First-principles data

Calculations on YCrF$_{6}$ [R$\bar{3}$, no. 148] (-1.5% biaxial strain parallel to (0001)) with GGA-PBEsol (remark: without LO-TO splitting) yield a highest phonon wavenumber at q = 0 (without LO–TO splitting) of 635 1/cm. With PET-OMat-S (machine-learned potential), we obtain for ZrZn2Ga [Fm-3m] (remark: without LO-TO splitting) a highest phonon wavenumber at q = 0 (without LO–TO splitting) of 177 1/cm. With SevenNet-0 (machine-learned potential), we obtain for TiV$_{3}$C$_{2}$ [P3m1, no. 156] (remark: without LO-TO splitting) a highest phonon wavenumber at q = 0 (without LO–TO splitting) of 587 1/cm. With PET-OMat-S (machine-learned potential), we obtain for chalcopyrite CuBSe2 [I-42d] (remark: without LO-TO splitting) a highest phonon wavenumber at q = 0 (without LO–TO splitting) of 566 1/cm. With GGA-PBEsol, we obtain for CaAu$_{3}$B [P$\bar{6}$m2, no. 187] (remark: without LO-TO splitting) a highest phonon wavenumber at q = 0 (without LO–TO splitting) of 325 1/cm. With LDA, we obtain for ScPtPdIn [F$\bar{4}$3m, no. 216] (remark: without LO-TO splitting) a highest phonon wavenumber at q = 0 (without LO–TO splitting) of 226 1/cm. Calculations on MoRu$_{3}$Al$_{2}$ [P4/mmm, no. 123] (keeping the MoRu$_{3}$Si$_{2}$ lattice) with GGA-PBEsol (remark: without LO-TO splitting) yield a highest phonon wavenumber at q = 0 (without LO–TO splitting) of 367 1/cm. With r²SCAN, we obtain for Hf$_{2}$SnGeO$_{8}$ [Cmmm, no. 65] (remark: without LO-TO splitting) a highest phonon wavenumber at q = 0 (without LO–TO splitting) of 799 1/cm. With GGA-PBEsol, we obtain for CaCdYZn [P4mm, no. 99] (remark: without LO-TO splitting) a highest phonon wavenumber at q = 0 (without LO–TO splitting) of 178 1/cm. With r²SCAN, we obtain for orthorhombic lanthanum orthotantalate (+1% strain applied along the [010] axis) (remark: without LO-TO splitting) a highest phonon wavenumber at q = 0 (without LO–TO splitting) of 829 1/cm. When unstrained LaTaO4 (P21/c) is measured, the highest zone-centre phonon is 832 cm⁻¹ (polycrystal, 97.5% dense, infrared reflectivity fit). With PET-OMAD-S (machine-learned potential), we obtain for Sc3Sb2S [Immm] (on the lattice of Sc3As2S) (remark: without LO-TO splitting) a highest phonon wavenumber at q = 0 (without LO–TO splitting) of 381 1/cm. With PET-MAD-S 1.6 (machine-learned potential), we obtain for Zr$_{2}$CoSi$_{2}$ [C2/m, no. 12] (-0.8% strain applied along the [010] axis) (remark: without LO-TO splitting) a highest phonon wavenumber at q = 0 (without LO–TO splitting) of 415 1/cm. Calculations on ScAgAlSn [Pmmm] with HSE (remark: without LO-TO splitting) yield a highest phonon wavenumber at q = 0 (without LO–TO splitting) of 263 1/cm. Calculations on Cd$_{3}$BAsO$_{3}$ [P6$_{3}$/mmc, no. 194] with GGA-PBEsol (remark: without LO-TO splitting) yield a highest phonon wavenumber at q = 0 (without LO–TO splitting) of 1266 1/cm. With GGA-PBEsol, we obtain for Au2Ag3 [R-3m] (remark: without LO-TO splitting) a highest phonon wavenumber at q = 0 (without LO–TO splitting) of 167 1/cm. With LDA, we obtain for Zn$_{2}$SeTe [I$\bar{4}$2d, no. 122] (remark: without LO-TO splitting) a highest phonon wavenumber at q = 0 (without LO–TO splitting) of 225 1/cm. Calculations on AlB2-type ScB2 [P6/mmm] (+0.8% biaxial strain in the (0001) plane) with PET-OMat-S (machine-learned potential) (remark: without LO-TO splitting) yield a highest phonon wavenumber at q = 0 (without LO–TO splitting) of 737 1/cm. Calculations on SnSi$_{4}$Ge$_{2}$C [Pm, no. 6] (+2% biaxial strain parallel to (001)) with r²SCAN (remark: without LO-TO splitting) yield a highest phonon wavenumber at q = 0 (without LO–TO splitting) of 734 1/cm. Calculations on Sc$_{2}$Ti$_{4}$O$_{11}$ [C2/m, no. 12] with GGA-PBEsol (remark: without LO-TO splitting) yield a highest phonon wavenumber at q = 0 (without LO–TO splitting) of 923 1/cm. With GGA-PBEsol, we obtain for SrPdH$_{4}$ [Immm, no. 71] (applied [001]–[100] shear of +4.5%) (remark: without LO-TO splitting) a highest phonon wavenumber at q = 0 (without LO–TO splitting) of 1923 1/cm. Calculations on magnesium metastannate [R3c, no. 161] with GGA-PBEsol (remark: without LO-TO splitting) yield a highest phonon wavenumber at q = 0 (without LO–TO splitting) of 667 1/cm. With r²SCAN, we obtain for Mg2NbPd3 [P4/mmm] (remark: without LO-TO splitting) a highest phonon wavenumber at q = 0 (without LO–TO splitting) of 291 1/cm. With GGA-PBEsol, we obtain for NiZn$_{8}$ [I4/mmm, no. 139] (keeping the NiAg$_{8}$ lattice) (remark: without LO-TO splitting) a highest phonon wavenumber at q = 0 (without LO–TO splitting) of 137 1/cm. With r²SCAN+D3(BJ), we obtain for Rb$_{2}$CdF$_{2}$I$_{2}$ [I4/mmm, no. 139] (remark: without LO-TO splitting) a highest phonon wavenumber at q = 0 (without LO–TO splitting) of 212 1/cm. With HSE, we obtain for SnGeSi [P3m1, no. 156] (-1% biaxial strain parallel to (0001)) (remark: without LO-TO splitting) a highest phonon wavenumber at q = 0 (without LO–TO splitting) of 466 1/cm. Calculations on Fe$_{3}$Al$_{2}$Ge [P$\bar{3}$m1, no. 164] with GGA-PBEsol (remark: without LO-TO splitting) yield a highest phonon wavenumber at q = 0 (without LO–TO splitting) of 384 1/cm. Calculations on V$_{2}$Ni [Fmmm, no. 69] with HISS (remark: without LO-TO splitting) yield a highest phonon wavenumber at q = 0 (without LO–TO splitting) of 325 1/cm. With r²SCAN, we obtain for Bi$_{2}$ScAlO$_{6}$ [R3, no. 146] ((0001) biaxial strain, ε$_{∥}$ = +1.5%, ε$_{⊥}$ = 0) (remark: without LO-TO splitting) a highest phonon wavenumber at q = 0 (without LO–TO splitting) of 695 1/cm. With GGA-PBEsol, we obtain for NbVAu$_{2}$ [P4/mmm, no. 123] (-1.5% biaxial strain parallel to (110)) (remark: without LO-TO splitting) a highest phonon wavenumber at q = 0 (without LO–TO splitting) of 224 1/cm. Calculations on CaFe2O4-type strontium indium oxide ((001) biaxial strain, ε$_{∥}$ = +1.6%, ε$_{⊥}$ = 0) with r²SCAN (remark: without LO-TO splitting) yield a highest phonon wavenumber at q = 0 (without LO–TO splitting) of 587 1/cm. Calculations on AgAuO$_{2}$ [Pmmm, no. 47] with MACE-MPA-0 (machine-learned potential) (remark: without LO-TO splitting) yield a highest phonon wavenumber at q = 0 (without LO–TO splitting) of 515 1/cm. With PET-OMat-S (machine-learned potential), we obtain for V$_{4}$PtZn [P4/mmm, no. 123] (remark: without LO-TO splitting) a highest phonon wavenumber at q = 0 (without LO–TO splitting) of 291 1/cm.